[PBE+D3] GaSb [P6_3mc], in the InSb lattice (remark: doubtful: the pseudopotential, basis or grid may have caused an error; without LO-TO splitting): highest Γ-point phonon frequency = 211 cm-1 [observed: GaSb (F-43m): highest zone-centre phonon 226 cm⁻¹ (by Raman scattering, on a bulk sample)]
[Stillinger-Weber (force field)] Hg2SSe [Cm] (remark: without LO-TO splitting): highest Γ-point phonon frequency = 340 cm-1
[PET-OMAD-S (machine-learned potential)] NbRuN2 [Pmm2] (remark: without LO-TO splitting): highest Γ-point phonon frequency = 588 cm-1
[PBE+D3(BJ)-ATM] w-BN (remark: without LO-TO splitting): highest Γ-point phonon frequency = 1119 cm-1 [observed: BN (hexagonal, AA' stacking, P63/mmc): highest zone-centre phonon 1366 cm⁻¹ (Raman spectroscopy)]
[PET-OMat-S (machine-learned potential)] In6PAs5 [P3m1] (remark: without LO-TO splitting): highest Γ-point phonon frequency = 294 cm-1
[rigid-ion Morse (force field)] α-quartz SiO2 [P3_221], +2% [1-100] uniaxial strain (remark: without LO-TO splitting): highest Γ-point phonon frequency = 1051 cm-1 [observed: unstrained SiO2 (P3221): highest zone-centre phonon 1157 cm⁻¹ (1.5 K, infrared reflectivity fit)]
[PET-OMat-S (machine-learned potential)] Ba3Sr3Sn2S2 [P-4m2] (remark: without LO-TO splitting): highest Γ-point phonon frequency = 279 cm-1
[PET-OMat-S (machine-learned potential)] Sn2NiPd [Pmn2_1] (remark: without LO-TO splitting): highest Γ-point phonon frequency = 199 cm-1
[rev-vdW-DF2] PtTiS2Se2 [P2/m] (remark: without LO-TO splitting): highest Γ-point phonon frequency = 318 cm-1
[PET-OMAD-S (machine-learned potential)] Sn2GeSi [R3m], at 1 GPa (remark: without LO-TO splitting): highest Γ-point phonon frequency = 362 cm-1
[PET-MAD-S 1.6 (machine-learned potential)] SiGe [Pmna], -3% biaxial strain in (001), no Poisson relaxation (remark: without LO-TO splitting): highest Γ-point phonon frequency = 526 cm-1 [observed: Si0.5Ge0.5 (diamond-type random alloy, Fd-3m): highest zone-centre phonon 490 cm⁻¹ (film, 300 K, Raman scattering)]
[MACE-MPA-0 (machine-learned potential)] rutile MnF2 [P42/mnm], +2.4% biaxial strain in the (001) plane (remark: not the ground state; without LO-TO splitting): highest Γ-point phonon frequency = 348 cm-1 [observed: unstrained MnF2 (P42/mnm): highest zone-centre phonon 476 cm⁻¹ (polarized Raman scattering at room temperature)]
[PBE+D3(BJ)] zinc-blende BP, -1.5% [111] uniaxial strain (remark: without LO-TO splitting): highest Γ-point phonon frequency = 843 cm-1 [observed: unstrained BP (zinc blende, F-43m): highest zone-centre phonon 794 cm⁻¹ (300 K, Raman scattering)]
[PET-OMat-S (machine-learned potential)] Rb3SbSe4 [I-42m] (remark: without LO-TO splitting): highest Γ-point phonon frequency = 239 cm-1
[bond-order (force field)] ZnCdTe2 [P-4m2], -1% [100] uniaxial strain (remark: without LO-TO splitting): highest Γ-point phonon frequency = 237 cm-1
[DFT-PBEsol] zinc-blende GaN (remark: without LO-TO splitting): highest Γ-point phonon frequency = 534 cm-1 [observed: highest zone-centre phonon 552 cm⁻¹]
[SevenNet-l3i5 (machine-learned potential)] hcp Ag [P63/mmc] (remark: without LO-TO splitting): highest Γ-point phonon frequency = 150 cm-1
[DFT-PBEsol] Sn3STe2 [P-3m1], -1% [0001] uniaxial strain (remark: without LO-TO splitting): highest Γ-point phonon frequency = 180 cm-1
[SevenNet-l3i5 (machine-learned potential)] MoNbN2 [P-3m1] (remark: without LO-TO splitting): highest Γ-point phonon frequency = 431 cm-1
[revPBE] BiAlSb2 [P-4m2] (remark: without LO-TO splitting): highest Γ-point phonon frequency = 269 cm-1
[MACE-MPA-0 (machine-learned potential)] Mo4IrPt2Ag [Pmm2] (remark: without LO-TO splitting): highest Γ-point phonon frequency = 216 cm-1
[SevenNet-0 (machine-learned potential)] V3As2Se3 [P-62m] (remark: without LO-TO splitting): highest Γ-point phonon frequency = 256 cm-1
[DFT-PBEsol] Ba2YNbO6 [Fm-3m], +3.6% shear strain between [110] and [001] (remark: without LO-TO splitting): highest Γ-point phonon frequency = 804 cm-1 [observed: unstrained Ba2YNbO6 (Fm-3m): highest zone-centre phonon 806 cm⁻¹ (powder, Raman)]
[PET-MAD-S 1.6 (machine-learned potential)] Zn5Pb2MgTe8 [P3m1] (remark: without LO-TO splitting): highest Γ-point phonon frequency = 266 cm-1